Simulation summary

We ran DFT (PBEsol) on Li2O (Fm-3m) (+3.6% biaxial strain in the (001) plane) (remark: without LO-TO splitting) and found that its highest phonon wavenumber at q = 0 (without LO–TO splitting) is 543 1/cm. As measured, unstrained Li2O (antifluorite, Fm-3m) has a highest zone-centre phonon of 520 cm⁻¹ (powder, Raman spectroscopy).
We ran GFN1-xTB (tight binding) on PtS2 (P-3m1) (remark: without LO-TO splitting) and found that its highest phonon wavenumber at q = 0 (without LO–TO splitting) is 255 1/cm. As measured, PtS2 (P-3m1) has a highest zone-centre phonon of 343 cm⁻¹ (film, Raman).
When VRe4 (Fmmm) is calculated with DFT (PBE) (remark: without LO-TO splitting), the highest phonon wavenumber at q = 0 (without LO–TO splitting) is 273 1/cm.
We ran PET-MAD-S 1.6 (machine-learned potential) on alpha-tantalum hemicarbide ((0001) plane strained biaxially by -1.2%) (remark: without LO-TO splitting) and found that its highest phonon wavenumber at q = 0 (without LO–TO splitting) is 614 1/cm.
When Al3As2Sb (P3m1) is calculated with DFT (PBEsol) (remark: without LO-TO splitting), the highest phonon wavenumber at q = 0 (without LO–TO splitting) is 373 1/cm.
We ran DFT (PBEsol) on Li3SbO4 (lithium orthoantimonate) (I4/mmm) (biaxially strained by +2.4% in the (001) plane, cell otherwise fixed) (remark: without LO-TO splitting) and found that its highest phonon wavenumber at q = 0 (without LO–TO splitting) is 702 1/cm.
When SnPtS4 (P3m1) is calculated with PBE+D3(BJ) (remark: without LO-TO splitting), the highest phonon wavenumber at q = 0 (without LO–TO splitting) is 353 1/cm.
When CoNiAl2 (P4/mmm) ((100) plane strained biaxially by -1.2%) is calculated with EAM (force field) (remark: without LO-TO splitting), the highest phonon wavenumber at q = 0 (without LO–TO splitting) is 376 1/cm.
When Hf2SnO6 (P-3m1) (at 2.5 GPa) is calculated with PET-MAD-S 1.6+D3(BJ) (machine-learned potential) (remark: without LO-TO splitting), the highest phonon wavenumber at q = 0 (without LO–TO splitting) is 606 1/cm.
We ran PET-OMat-S (machine-learned potential) on ZrNb4CrN6 (P3m1) (remark: without LO-TO splitting) and found that its highest phonon wavenumber at q = 0 (without LO–TO splitting) is 560 1/cm.
When CaFeH3 (Pm-3m) is calculated with DFT (PBEsol) (remark: without LO-TO splitting), the highest phonon wavenumber at q = 0 (without LO–TO splitting) is 1454 1/cm.
We ran PET-OMat-S (machine-learned potential) on B2 iron rhodium (Pm-3m) (remark: without LO-TO splitting) and found that its highest phonon wavenumber at q = 0 (without LO–TO splitting) is 191 1/cm.
When Na2PtO2 (Immm) (+0.5% uniaxial strain along [001]) is calculated with DFT (PBE) (remark: without LO-TO splitting), the highest phonon wavenumber at q = 0 (without LO–TO splitting) is 527 1/cm.
When κ-carbide Fe3AlC is calculated with DFT (PBEsol) (remark: without LO-TO splitting), the highest phonon wavenumber at q = 0 (without LO–TO splitting) is 714 1/cm.
When ordered GeZr0.5Ti0.5O3 (R3m) is calculated with SevenNet-0 (machine-learned potential) (remark: without LO-TO splitting), the highest phonon wavenumber at q = 0 (without LO–TO splitting) is 746 1/cm.
We ran DFT (PBE) on zinc-blende CdS (F-43m) (+3% biaxial strain in the (001) plane) (remark: without LO-TO splitting) and found that its highest phonon wavenumber at q = 0 (without LO–TO splitting) is 212 1/cm. When CdS (F-43m) is measured, the highest zone-centre phonon is 246 cm⁻¹ (film, 4.1 nm, 100 K, in situ resonant Raman).
We ran DFT (PBE) on Na2TiCl6 (Fm-3m) (remark: without LO-TO splitting) and found that its highest phonon wavenumber at q = 0 (without LO–TO splitting) is 328 1/cm.
When ZrGeO4 (Cmmm) is calculated with r2SCAN meta-GGA (remark: without LO-TO splitting), the highest phonon wavenumber at q = 0 (without LO–TO splitting) is 805 1/cm. As measured, ZrGeO4 (I41/a) has a highest zone-centre phonon of 802 cm⁻¹ (powder, Raman spectroscopy).
When Fe5Co6Pt2Cu (P4mm) is calculated with EAM (force field) (remark: without LO-TO splitting), the highest phonon wavenumber at q = 0 (without LO–TO splitting) is 294 1/cm.
When ordered Sn0.5Ge1.5SiN4 (Pm) is calculated with MACE-MPA-0 (machine-learned potential) (remark: without LO-TO splitting), the highest phonon wavenumber at q = 0 (without LO–TO splitting) is 896 1/cm.
We ran DFT (PBE) on BaZnNF (P4/nmm) (remark: without LO-TO splitting) and found that its highest phonon wavenumber at q = 0 (without LO–TO splitting) is 401 1/cm.
When HfSSe (P3m1) ((0001) plane strained biaxially by +0.5%) is calculated with PBE+D3(BJ) (remark: without LO-TO splitting), the highest phonon wavenumber at q = 0 (without LO–TO splitting) is 301 1/cm.
When InAlN2 (P3m1) is calculated with PBE+rVV10L (remark: without LO-TO splitting), the highest phonon wavenumber at q = 0 (without LO–TO splitting) is 698 1/cm.
When ordered Cd0.5Hg0.5S0.5Se0.5 (R3m) is calculated with DFT (PBEsol) (remark: without LO-TO splitting), the highest phonon wavenumber at q = 0 (without LO–TO splitting) is 257 1/cm.
When HfGeO4 (hafnium germanate) (I-4m2) is calculated with MACE-MPA-0 (machine-learned potential) (remark: without LO-TO splitting), the highest phonon wavenumber at q = 0 (without LO–TO splitting) is 698 1/cm.
We ran rigid-ion Morse (force field) on BaCaTiSnO6 (I-4) (remark: without LO-TO splitting) and found that its highest phonon wavenumber at q = 0 (without LO–TO splitting) is 847 1/cm.
When Hf2Si4CGe5 (P3m1) is calculated with PET-OMat-S (machine-learned potential) (remark: without LO-TO splitting), the highest phonon wavenumber at q = 0 (without LO–TO splitting) is 679 1/cm.
When rock-salt tantalum carbide (Fm-3m) is calculated with r2SCAN meta-GGA (remark: without LO-TO splitting), the highest phonon wavenumber at q = 0 (without LO–TO splitting) is 539 1/cm.
When MgSiP2 (magnesium silicon phosphide) (Pna2_1) (lattice fixed to that of MgSiAs2) is calculated with DFT (PBEsol) (remark: without LO-TO splitting), the highest phonon wavenumber at q = 0 (without LO–TO splitting) is 434 1/cm.
We ran DFT (PBEsol) on Ga3AsSb2 (I-4m2) (lattice fixed to that of In3AsSb2) (remark: without LO-TO splitting) and found that its highest phonon wavenumber at q = 0 (without LO–TO splitting) is 188 1/cm.
When IrPtSi2 (Pmm2) is calculated with PET-OMat-S (machine-learned potential) (remark: without LO-TO splitting), the highest phonon wavenumber at q = 0 (without LO–TO splitting) is 370 1/cm.
We ran WC on CsBr2F (P4/mmm) (remark: without LO-TO splitting) and found that its highest phonon wavenumber at q = 0 (without LO–TO splitting) is 271 1/cm.